crystal  space group  case  method  result  lab value
ordered Ga1.5Al0.5NAs  P3m1  under 10 GPa  PBE  lattice constant a 3.497 Å; lattice constant c 11.85 Å; density 5.478 g/cm³; mean distance to the nearest neighbour 2.046 Å; shortest distance from N to its first shell of neighbours 1.861 Å; longest distance from N to its first shell of neighbours 2.079 Å  -
CdHgSSe  R3m  -  PBEsol  lattice constant a 4.237 Å; lattice constant c 20.72 Å; density 6.556 g/cm³; mean distance to the nearest neighbour 2.561 Å  -
C54 TiSi2  Fddd  ε_biax = -2.4% in the (001) plane  PBE  lattice constant a 4.688 Å; lattice constant b 8.067 Å; lattice constant c 8.625 Å; density 4.237 g/cm³; mean distance to the nearest neighbour 2.536 Å; shortest distance from Ti to its first shell of neighbours 2.554 Å  TiSi2 (Fddd): a = 4.8, b = 8.27, c = 8.55 Å (quoted from Rosenkranz and Frommeyer, on the paper's own axes); unstrained TiSi2 (Fddd): density 4.043 g/cm³
PdAgCo2  P2/m  -  PBEsol  lattice constant a 4.576 Å; lattice constant b 2.656 Å; lattice constant c 4.605 Å; density 10.45 g/cm³; mean distance to the nearest neighbour 2.646 Å; β of the conventional cell 109.5 °  -
oP10-FeB4  -  under 7.5 GPa  PBEsol  lattice constant a 4.431 Å; lattice constant b 5.249 Å; lattice constant c 2.964 Å; density 4.774 g/cm³; mean distance to the nearest neighbour 1.750 Å; shortest distance from Fe to its first shell of neighbours 1.980 Å  FeB4 (Pnnm): a = 4.579, b = 5.298, c = 2.999 Å (diffraction, on the paper's own axes)
CoCuLi2O3  P4_2/mnm  -  PBE+U  lattice constant a 8.777 Å; lattice constant c 3.736 Å  -
CrMoO6  Amm2  -  PBEsol  lattice constant a 6.888 Å; lattice constant b 5.664 Å; lattice constant c 5.641 Å; density 3.682 g/cm³; mean distance to the nearest neighbour 1.684 Å; shortest distance from Cr to its first shell of neighbours 1.579 Å  -
Sn2Gd5Ge2  Cmce  -  PBE+U  lattice constant a 15.48 Å; lattice constant b 8.005 Å; lattice constant c 7.987 Å  -